Computed values

Within PBE+U, Li3O16V6 in Pm is found to have a largest on-site spin moment of 0.890 μB.
Within r²SCAN, In2AsSb in P-4m2 (at 3 GPa) is found to have a V/N of 30.1 Å³ per atom.
Within MACE-MPA-0 (machine-learned potential), CdCuGa4O8 in F-43m is found to have a longitudinal sound velocity vl (polycrystalline) of 5.919 km s⁻¹, a polycrystalline transverse sound velocity of 2.863 km s⁻¹ and a Debye temperature (elastic) of 425.9 K.
Within r²SCAN, wurtzite InP (+3% [0001] uniaxial strain) is found to have a V/N of 26.2 Å³ per atom. In experiments on unstrained InP (F-43m), the volume is 25.27 Å³/atom (diffraction).
InGa3O6 in Cm was studied in HSE06@PBE, where its calculated band gap equals 2.87 eV. Experiment gives (In0.25Ga0.75)2O3 (alloy) a band gap of 4.55 eV (PLD film).
Mo2ReS8W in Imm2 was studied in GFN1-xTB (tight binding) (remark: doubtful: it relaxed to a cell whose proportions differ from the given one's by over 8%), where its D(E) averaged from about 0.4 eV below to about 0.4 eV above EF equals 0.245 states/eV per atom.
Within PBE+D3(BJ), TaMo3S5Te3 in Pm (-3.6% biaxial strain in the (001) plane) is found to have a D(E) averaged from about 0.4 eV below to about 0.4 eV above EF of 0.286 states/eV per atom, an E_strained − E_unstrained of 37.53 meV atom⁻¹ and an average in-plane stress (σxx + σyy)/2 (tensile > 0) of -8.881 GPa.
Within GGA-PBE, a sheet of Sn3Se4S2 (+2% uniaxial strain in its plane, at right angles to a shortest lattice vector) is found to have an electron effective mass of 0.36 m0.
Within GGA-PBEsol, BaPbTi2O6 in I4mm (+2% biaxial strain in the (110) plane) is found to have a calculated Eg (direct) of 2.159 eV.
GeTa in Fm-3m was studied in GGA-PBE, where its V/N equals 18.2 Å³ per atom.
AlB3N4 in Imm2 (pressure: 0.5 GPa) was studied in revPBE+D3(BJ), where its electron effective mass equals 0.63 m0.
AuMnNi2 in Pmm2 was studied in GGA-PBE, where its formation energy per atom equals 0.00 eV per atom.